Computed values

FeNi (space group Pm3̄m), in the FePd lattice | DFT-PBEsol | calculated band gap E_g: 0.00 eV
CdSnS₃, freestanding sheet, under an in-plane biaxial strain of +0.75% | DFT-PBEsol | calculated band gap E_g: 0.00 eV
GeSi2O6 (space group C222) | DFT-HSE06 | calculated band gap E_g: 6.41 eV
WMoS₄ (space group P6̄m2), (0001) biaxial strain, ε = -2% | HSE06@PBE | calculated band gap E_g: 1.33 eV [measured: unstrained WMoS4 (alloy, P63/mmc): band gap 1.4 eV (photoluminescence at ambient conditions)]
delafossite CuInO₂, (112̄0) biaxial strain, ε = +0.75% | HSEsol | calculated band gap E_g: 1.56 eV
AlB₅N₆ (space group R3) | GFN1-xTB (tight binding) | calculated band gap E_g: 5.25 eV
Co₄GeTi (space group P6̄m2), under an applied pressure of 20 GPa | DFT-PBE | calculated band gap E_g: 0.00 eV
NiGa4 (space group I4/mmm) | DFT-PBEsol | calculated band gap E_g: 0.00 eV
Mg₂GeHgO₄ (space group R3m) | DFT-HSE06 | calculated band gap E_g: 0.00 eV
2H delafossite CuGaO₂ | GW (G0W0 from PBE) | calculated band gap E_g: 2.10 eV [measured: CuGaO2 (delafossite): optical gap 3.6 eV (direct absorption edge)]
GaAlN₂ (space group P3m1), (0001) biaxial strain, ε = -2% | GLLB-SC | calculated band gap E_g: 4.22 eV
BaSrMgTeO6 (space group F-43m) | DFT-PBEsol | calculated band gap E_g: 1.55 eV
SrCaHf2O6 (space group P4/mmm) | HSE06@PBE | calculated band gap E_g: 5.52 eV
Tl2SnPbI6 (space group P4/m) | rSCAN | calculated band gap E_g: 1.27 eV
InGaSe₂, freestanding sheet, under an in-plane biaxial strain of -0.75% | optB86b-vdW | calculated band gap E_g: 1.58 eV
GeSiAs₂Cl₂ (space group C2), (001) biaxial strain, ε = +2.25% | HSE06@PBE | calculated band gap E_g: 1.48 eV